Calculated properties

CHGNet 0.3.0 (machine-learned potential) gives BaNi2Sb2O8 (R3) a lowest optical-branch frequency at the BZ center (negative for an imaginary mode) of 30.86 cm-1.
MACE-MPA-0+D3(BJ) (machine-learned potential) predicts that KLaTi2O6 (Amm2) (remark: doubtful) has a V/N of 12.0 A^3/atom.
GGA-PBE predicts that Ga2Ge2O7 (C2/c) has an electron effective mass m* of 0.29 mₑ.
GGA-PBEsol predicts that YScN2 (P4/mmm) has a K0 of 187 GPa.
LAK predicts that SrNdZnTaO6 (F-43m) (remark: not the ground state) has a net spin moment of 0.32 μB per atom.
PBE0@PBE predicts that Pb4Nb2O9 (P-3m1) (at 2 GPa) has a calculated minimum direct band gap of 4.332 eV.
PET-OMat-S (machine-learned potential) predicts that LaF3 (Pnma) (-0.5% uniaxial strain along [100]) has a V/N of 14.6 A^3/atom. Measurements on unstrained LaF3 (P-3c1) find a volume of 13.80 Å³/atom (diffraction).
PET-OMAD-S (machine-learned potential) gives TiCrC2 (R-3m) (+0.75% biaxial strain in the (11-20) plane) an E(ε) − E(0) of 1.829 meV/atom and an avg. in-plane stress (+ = tension) of 4.326 GPa.
PBE0@PBE predicts that Cs2FI (R-3m) (at 6 GPa) has a calculated minimum direct band gap of 5.474 eV.
MACE-MPA-0 (machine-learned potential) predicts that Ta2AuAg (Pmmm) has a Voigt–Reuss–Hill shear modulus of 56.07 GPa, a Young's modulus (Voigt–Reuss–Hill average) of 152.6 GPa, a polycrystalline Poisson's ratio ν (Hill average) of 0.361, a polycrystalline longitudinal sound velocity of 4.024 km s⁻¹, a S-wave velocity of the polycrystalline material of 1.877 km s⁻¹ and a Debye temperature (elastic) of 242.9 K.
HSEsol predicts that SnGeSSe3 (Pm) (remark: doubtful: the step to a band edge, which was taken from another method's bands, may not hold here) has a calculated band gap Eg of 0.49 eV.
rev-vdW-DF2 predicts that GeBi4Te7 (P-3m1) has a calculated band gap Eg of 0.39 eV. In experiments on it, the band gap is 0.21 eV (electrical resistivity).
LDA gives Co2PdPtCu4 (P4mm) a net spin moment of 0.47 μB per atom.
GGA-PBE gives Mn2CoNi (Pmmm) (+2.25% biaxial strain in the (100) plane, other dimensions held) an average nearest-neighbour interatomic distance of 2.510 Å, a shortest center-to-vertex distance in the Ni coordination polyhedron of 2.509 Å and a distance from Ni to its farthest first-shell neighbor of 2.582 Å.
r²SCAN predicts that EuZn2Sb2 (P-3m1) (at 6 GPa) has a calculated band gap Eg of 0.00 eV. As measured, EuZn2Sb2 (P-3m1) at ambient pressure has a band gap of 0.45 eV (295 K).
GGA-PBE predicts that Cu3TaSe4 (P-43m) has a V/N of 23.7 A^3/atom.
SevenNet-l3i5 (machine-learned potential) gives AlNbCo6 (P4/mmm) a formation energy from the elements of -0.26 eV per atom.
GGA-PBEsol predicts that Ga2Al3Sb5 (Imm2) has a V/N of 29.0 A^3/atom.
GGA-PBEsol predicts that Fe7Co4Ni3 (Pm) (+0.75% shear strain between [001] and [010]) has an electronic density of states near the Fermi level (within about 0.4 eV) of 1.127 states/eV per atom, a near-EF spin polarization of -27.96 %, a maximum local spin moment of 2.529 Bohr magnetons, an E(ε) − E(0) of 0.243 meV/atom and a shearing stress of 0.978 GPa.
HSE predicts that Sn2CO6 (C222) has a calculated band gap Eg of 3.28 eV.
GGA-PBEsol gives AgCrSeTe (R3m) (+3% biaxial strain in the (0001) plane, other dimensions held) a maximum local spin moment of 3.020 Bohr magnetons and an avg. in-plane stress (+ = tension) of 3.464 GPa.
GGA-PBEsol gives Sn3SSe2 (P-3m1) a formation energy from the elements of -0.45 eV per atom.
LDA gives TiTa2NbN4 (R3m) (at 4 GPa) an electronic density of states near the Fermi level (within about 0.2 eV) of 0.429 states/eV per atom.
PBEsol+D3 gives a sheet of Bi4SeTe5 (+2% uniaxial strain along a shortest lattice vector, other dimensions held) (remark: doubtful) an E_vac − E_VBM of 5.72 eV.